First-principles data

| crystal | symmetry | case | measured | theory | remark | result |
|---|---|---|---|---|---|---|
| Pb4AgO4Cl | - | isolated sheet, -0.5% equibiaxial in-plane strain | - | DFT (PBE) | - | calculated smallest direct gap 2.914 eV |
| BaSrHf2O6 | R3m | - | - | HSE03 | - | calculated band gap 5.1 eV |
| MgAlSe2I | P2/m | +1.8% shear strain between [001] and [010] | - | PBE0@PBE | - | calculated smallest direct gap 2.925 eV |
| SnNbSe4 | - | isolated sheet | - | DFT (PBE) | - | vacuum work function 5.3 eV |
| B2 nickel monoaluminide | Pm-3m, #221 | under 3 GPa pressure | NiAl (Pm-3m) at ambient pressure: volume = 11.96 Å³/atom (diffraction) | DFT (PBEsol) | - | atomic volume 12 Å³ per atom |
| 1T-platinum diselenide | - | +2% (0001) biaxial strain | unstrained PtSe2 (P-3m1): volume = 20.18 Å³/atom (diffraction) | vdW-DF-cx | - | atomic volume 21 Å³ per atom |
| Zr4LiN4Cl4 | R-3m, #166 | - | - | DFT (LDA) | doubtful | DOS within ~0.4 eV of EF 0.157 states/eV per atom |
| Zr3S4Se2 | P-3m1, #164 | - | - | DFT (LDA) | doubtful: it includes the strain energy of another functional's geometry | E_f -1.5 eV per atom |
| lanthanum hexaboride | Pm-3m, #221 | under 2 GPa pressure | - | rSCAN | - | DOS within ~0.2 eV of EF 0.123 states/eV per atom |
| lithium niobate | C2/m, #12 | - | LiNbO3 (R3c): smallest direct gap = 4.12 eV (optical absorption) | DFT (LDA) | - | calculated smallest direct gap 3.283 eV |
| Zn5CuO6 | P3m1, #156 | - | - | DFT (PBE) | doubtful | DOS within ~0.4 eV of EF 0.249 states/eV per atom; spin polarisation near the Fermi level -31.13 % |
| melilite-type CoBa2Si2O7 | - | +4.5% shear deformation between [110] and [001] | - | DFT (PBEsol) | - | ⟨dNN⟩ 1.830 Å; shortest Si–neighbor distance in the first coordination shell 1.612 Å; longest center-to-vertex distance in the Si coordination polyhedron 1.680 Å |
| HfWSiPd | Pmmm | on the lattice of HfWSiGe | - | DFT (PBE) | without LO-TO splitting | highest-frequency Γ mode without LO–TO splitting 295 cm-1 |
| 1T-WS2 | P-3m1 | - | WS2 (R3m): volume = 17.74 Å³/atom (diffraction) | GFN1-xTB (tight binding) | - | atomic volume 16 Å³ per atom |
| GePbCSn | P3m1, #156 | - | - | DFT (PBE) | without LO-TO splitting | highest-frequency Γ mode without LO–TO splitting 561 cm-1 |
| MoCdLa2O6 | R-3, #148 | -1% (0001) biaxial strain | - | DFT (PBEsol) | - | calculated band gap 0.0 eV |
| SnCs4TeS3 | Cc, #9 | - | - | DFT (PBEsol) | doubtful | reciprocal of the direction-averaged inverse hole effective mass 1.986 mₑ |
| cadmium sulphide | P6_3/mmc, #194 | - | CdS (hexagonal, P63mc): formation enthalpy = -149.4 kJ/mol (298 K) | PET-MAD-S 1.6 (machine-learned potential) | - | E_f -0.7 eV per atom |
| V2InAgO6 | P4/mmm, #123 | under 4 GPa pressure | - | DFT (PBEsol) | - | atomic volume 10 Å³ per atom |
| Zn2RbBO3Br2 | R32, #155 | - | - | AM05 | - | reciprocal of the direction-averaged inverse hole effective mass 1.998 mₑ |
| PtZrS2Se2 | P3m1, #156 | - | - | DFT (LDA) | - | E_f -1.1 eV per atom |
| β-Si3N4 | P63/m | +4.5% uniaxial strain along [11-20], other dimensions held | - | DFT (PBE) | - | ⟨dNN⟩ 1.764 Å; shortest Si–neighbor distance in the first coordination shell 1.756 Å; longest center-to-vertex distance in the Si coordination polyhedron 1.788 Å |
| TaZrYLu | Pmm2, #25 | under 8 GPa pressure | - | SevenNet-l3i5 (machine-learned potential) | - | atomic volume 23 Å³ per atom |
| 8H-ZnS | P63mc | +1.6% biaxial strain in the (0001) plane | unstrained ZnS (phase not stated): electron mass = 0.28 m_e (at Γ) | DFT (PBE) | - | electron effective mass 0.17 mₑ |